Calculated properties

Formula & Space group & System & Theory & Remark & Result & experiment \\
\hline
ScAu4Al & F-43m, cubic & - & WC & - & Poisson's ratio (Hill average) 0.384; longitudinal speed of sound in a polycrystal 3.728 km/s; transverse speed of sound in a polycrystal 1.617 km/s; elastic Debye temperature 204.5 K & - \\
Ge2Si & Imm2, orthorhombic & uniaxially strained by -3% along [001] & r²SCAN & - & energy relative to the unstrained cell 7.168 meV/atom; uniaxial stress, positive in tension -3.364 GPa & - \\
ZrSi2-type HfGe2 & - & biaxially strained by -4.5% in the (010) plane, cell otherwise fixed & optB88-vdW & - & density of states within about 0.2 eV of the Fermi level 0.283 states/eV per atom; energy relative to the unstrained cell 70.59 meV/atom; mean in-plane stress, positive in tension -15.12 GPa & - \\
Hg2Mn2S3Te & Pm, monoclinic & constrained to the Pb2Mn2S3Te lattice & PBEsol+DMFT & - & largest lasting moment of a d shell in the paramagnet 4.763 μB; largest instantaneous moment of a d shell 4.788 μB & - \\
Zn3Se2Te & Imm2, orthorhombic & - & OFR2 & - & hole mass (harmonic mean over directions) 0.248 m_e & - \\
Ca4PBiBrCl & P2/m & - & LDA & - & mean electron effective mass 0.31 m_e & - \\
ZnAl4As4S & R3m, rhombohedral & (0001) in-plane biaxial strain of +2.4% & r2SCAN+D3(BJ)-ATM & - & computed smallest direct gap 1.881 eV & - \\
Ga6N5As & P31m, trigonal & - & PET-OMat-S (machine-learned potential) & without LO-TO splitting & highest zone-center phonon frequency 614 cm-1 & - \\
Ti3Fe2Pd & P4/mmm, tetragonal & - & HSE & - & computed band gap 0.00 eV & - \\
rhombohedral graphite (C) & - & (0001) in-plane biaxial strain of -1.6% & LDA & - & volume 8.3 Å³/atom & unstrained C (R-3m): volume 8.74 Å³/atom (diffraction) \\
Na2SiSeO6 & R3, rhombohedral & - & SevenNet-0 (machine-learned potential) & - & formation energy -1.66 eV/atom & - \\
BaAgGa6 & P4/mmm & - & HSE & - & formation energy -0.31 eV/atom & - \\
MgGeAs2 & Pna2_1, orthorhombic & - & r2SCAN+rVV10 & - & hole mass (harmonic mean over directions) 0.251 m_e & - \\
ordered Hf0.5Ti0.5S2 & C2/c, monoclinic & - & r2SCAN+rVV10 & - & density 4.707 g/cm³; mean distance to the nearest neighbour 2.454 Å; lattice constant a 11.62 Å; lattice constant b 7.057 Å; lattice constant c 6.103 Å; β of the conventional cell 90.01 ° & - \\
Ag2Cu3Al2 & C2/m, monoclinic & uniaxially strained by -3% along [001] & GGA-PBEsol & doubtful: it relaxed to a cell whose proportions differ from the given one's by over 8% & volume 13.8 Å³/atom & - \\
Cu2InAlSSe3 & P1, triclinic & - & HSE & - & volume 22.5 Å³/atom & - \\